DFT results

SevenNet-l3i5 (machine-learned potential) run on InTi2N MAX phase finished: volume = 14.6 Å³/atom
SevenNet-l3i5 (machine-learned potential) run on trigonal InNa3Cl6 [P-31c] finished: volume = 26.7 Å³/atom
SG4 run on VCoSrBaO6 [F-43m] finished: volume = 11.1 Å³/atom
MACE-MPA-0 (machine-learned potential) run on Ru3MnNb2 [P4/mmm] finished: volume = 15.4 Å³/atom
HSE run on Ni8Fe3Mn [Fmmm] finished: volume = 11.6 Å³/atom
PET-MAD-S 1.6 (machine-learned potential) run on Tl2TaSBr5 [I4mm] finished: volume = 31.0 Å³/atom
r²SCAN run on AlCu2Ag [Pmmn] finished: volume = 13.6 Å³/atom
r²SCAN run on Pt2PdNi4 [R3m] finished: volume = 13.0 Å³/atom
PET-OMAD-S (machine-learned potential) run on LaNa2SbS4 [P2/m] finished: volume = 23.6 Å³/atom
GGA-PBEsol run on Fe2Co5Si [Pbam] finished: volume = 10.5 Å³/atom
r²SCAN+D3(BJ) run on SrAs [Immm] finished: volume = 32.2 Å³/atom
PET-OMAD-S (machine-learned potential) run on Pt4Cd4Si3Ge [Pm] (remark: doubtful: it relaxed to a cell whose proportions differ from the given one's by over 8%) finished: volume = 16.7 Å³/atom
PET-MAD-S 1.6 (machine-learned potential) run on NaN3 [C2/m] finished: volume = 14.1 Å³/atom
r²SCAN run on Sr7Ba2 [P-3m1] finished: volume = 57.5 Å³/atom
MACE-MPA-0 (machine-learned potential) run on NiCoSi2 [Pmc21] finished: volume = 11.9 Å³/atom
r²SCAN+D3(BJ) run on In2Bi2Sb2Te9 [Cm] finished: volume = 33.1 Å³/atom
r²SCAN run on Y2Ni8SiGe [Immm] finished: volume = 13.5 Å³/atom
PET-OMat-S (machine-learned potential) run on CuAuPt4 [P4/mmm] finished: volume = 15.4 Å³/atom
r²SCAN run on FeHf4Si [P4/mcc] finished: volume = 18.5 Å³/atom
r²SCAN run on ordered AlP0.4As0.6 [C2] finished: volume = 21.9 Å³/atom
r²SCAN+D3(BJ)-ATM run on HgNaF3 [R3c] finished: volume = 14.5 Å³/atom
CHGNet 0.3.0 (machine-learned potential) run on MgNi3 [P63/mmc] finished: volume = 12.2 Å³/atom
GGA-PBEsol run on Al2Cu4Y [I4/mmm] finished: volume = 14.5 Å³/atom
GGA-PBEsol run on Hf2RuGe2 [P4/mbm] finished: volume = 16.7 Å³/atom
rev-vdW-DF2 run on Sb4Te3 [C2/m] finished: volume = 32.2 Å³/atom; vs experimental value: Sb4Te3 (R-3m): volume = 31.50 Å³/atom (293 K, diffraction)
r²SCAN run on Ag2Au8Sc [C2/m] finished: volume = 17.6 Å³/atom
PET-OMat-S (machine-learned potential) run on Rh4Al9In3 [P1] finished: volume = 17.4 Å³/atom
GGA-PBEsol run on PtPdY2As2 [Pmc21] finished: volume = 19.5 Å³/atom
PET-OMat-S (machine-learned potential) run on Sc3Ir2Cu [Cmmm] finished: volume = 17.0 Å³/atom
MACE-MPA-0 (machine-learned potential) run on AlCu3Ni [Cm] finished: volume = 12.4 Å³/atom
SevenNet-l3i5 (machine-learned potential) run on GdTaO4 [P2/c] finished: volume = 13.0 Å³/atom; vs experimental value: volume = 12.61 Å³/atom (diffraction)
r²SCAN run on Ir2Mo [Cmcm] finished: volume = 14.5 Å³/atom